DFT results

Hf2 N5 Ti1 V1 W1 [Imm2, #44] was studied in HSE06 hybrid DFT, where its calculated E_gap equals 0.00 eV.
GaSbO4 [C2/m] was studied in HSE06 hybrid DFT, where its calculated E_gap equals 3.23 eV.
Ca3Ti2O7 [I4/mmm] was studied in OFR2, where its calculated E_gap equals 1.99 eV. As measured, Ca3Ti2O7 (Cmc21) has a band gap of 3.94 eV (single crystal, 300 K, optical absorption).
S3 Se7 Sn2 Zr3 [P3m1, #156] was studied in M06-HF, where its calculated E_gap equals 5.16 eV.